DFT (r2SCAN) predicts that NbWB2 (I41md) has an elastic shear modulus of 217 GPa and a Young's modulus of 529 GPa.
In the lab, Fe5Si3 (P63/mcm) shows a Young's modulus of 225 GPa (polycrystal, 273 K, flexural resonance). DFT-PBEsol predicts that Fe5Si3 (#140) has an elastic shear modulus of 106 GPa and a Young's modulus of 271 GPa.
DFT (r2SCAN) gives FeBe3 (P3m1) an elastic shear modulus of 141 GPa and a Young's modulus of 308 GPa.
DFT (r2SCAN) predicts that La2Mn3ZnGe4 (#115) has an elastic shear modulus of 55 GPa and a Young's modulus of 134 GPa.
DFT (r2SCAN) predicts that Cr2Mn3H5 (#139) has an elastic shear modulus of 119 GPa and a Young's modulus of 281 GPa.
r2SCAN+rVV10 gives Sb2B3N3TeI (R32) an elastic shear modulus of 29 GPa and a Young's modulus of 73 GPa.
r2SCAN+U predicts that NiB2O4 (#15) has an elastic shear modulus of 125 GPa and a Young's modulus of 313 GPa.
DFT (r2SCAN) gives ZnGa2SiAs4 (#82) an elastic shear modulus of 48 GPa and a Young's modulus of 118 GPa.
In experiments on ZrO2 (baddeleyite, P21/c), the shear modulus is 97 GPa. In experiments on ZrO2 (phase not stated), the Young's modulus is 200 GPa (ceramic, in tension). DFT (r2SCAN) gives ZrO2 (P3) an elastic shear modulus of 79 GPa and a Young's modulus of 206 GPa.
DFT (r2SCAN) predicts that Nb4Fe4BeAl15 (#115) has an elastic shear modulus of 101 GPa and a Young's modulus of 243 GPa.
DFT-PBEsol gives Mo3Fe (Pm-3n) an elastic shear modulus of 121 GPa and a Young's modulus of 315 GPa.
r2SCAN+U+rVV10 gives Ni2Mo3Cl14 (#12) an elastic shear modulus of 12 GPa and a Young's modulus of 31 GPa.
r2SCAN+rVV10 gives Li2C2O4·10H2O (#2) an elastic shear modulus of 12 GPa and a Young's modulus of 32 GPa.
DFT (r2SCAN) predicts that Ba2MgO3 (#15) has an elastic shear modulus of 36 GPa and a Young's modulus of 94 GPa.
r2SCAN+U predicts that CuCoO2 (P-1) has an elastic shear modulus of 25 GPa and a Young's modulus of 69 GPa.
DFT (r2SCAN) gives Ta7Bi (#200) an elastic shear modulus of 95.8 GPa and a Young's modulus of 247 GPa.
DFT (r2SCAN) gives CrB-type NbB (#63) an elastic shear modulus of 210 GPa and a Young's modulus of 502 GPa.
r2SCAN+U gives Cu3FeRh4O9 (#1) an elastic shear modulus of 31 GPa and a Young's modulus of 86 GPa.
DFT (r2SCAN) gives ordered Hf0.25Zr0.75O2 (#2) an elastic shear modulus of 95 GPa and a Young's modulus of 244 GPa.
DFT (r2SCAN) gives MgFeAs (P4/nmm) an elastic shear modulus of 55 GPa and a Young's modulus of 138 GPa.
r2SCAN+rVV10 gives HgGaTeSeBr (#8) an elastic shear modulus of 8 GPa and a Young's modulus of 22 GPa.
DFT (r2SCAN) predicts that MnBi (#123) has an elastic shear modulus of 15 GPa and a Young's modulus of 40 GPa.
r2SCAN+U gives CsVF3 (#166) an elastic shear modulus of 29 GPa and a Young's modulus of 74 GPa.
DFT (r2SCAN) predicts that TaCo2Zn (#225) has an elastic shear modulus of 107 GPa and a Young's modulus of 272 GPa.